DFT results

Within the study of a defect (r²SCAN+rVV10, against HSE06's band edges, with one trapped carrier's self-interaction removed), Na on Cd's site in Cd4ZnS5 (space group R3m) is found to have a dopant formation energy ΔE_f at E_F = E_VBM + E_g/2 of 0.68 eV.
an InNbO3(0001) slab (space group R-3, rhombohedral) was studied in band alignment in G0W0 (on r²SCAN's bands), where its E_vac − E_VBM at the G0W0 level equals 4.98 eV and its electron affinity χ of the lowest-energy surface from G_0W_0 equals 3.34 eV.
Within r²SCAN+rVV10, As3Ga2InTeZn (space group Pc, monoclinic) is found to have a shear modulus G of 35 GPa and a Young modulus of 90 GPa.
Within r²SCAN+rVV10, Ga2SrTe4 (space group P4/nbm, tetragonal) is found to have a volume of 32.6 Å3/atom. In experiments on Ga2SrTe4 (Cccm), the volume is 32.54 Å³/atom (diffraction).
Within PBEsol, Ag3As6La3LiMg2 (space group P31m, trigonal) is found to have a net spin moment of 0.00 Bohr magnetons per atom.
AcBr2F5Pb2 (space group C2/m, monoclinic) was studied in r2SCAN, where its net spin moment equals 0.00 Bohr magnetons per atom.
Au16C18PSZr36 (space group Pm, monoclinic) was studied in r2SCAN, where its shear modulus G equals 60 GPa and its Young modulus equals 159 GPa.
Within r2SCAN, RbBa3Ir6O19 (space group P-3m1) is found to have a volumetric mass density of 7.85 g/cm³, a ΔE vs. competing phases of 130 meV atom⁻¹, a cohesive energy of the solid of 4.88 eV/atom and a N(E_F) of 0.43 per eV per atom.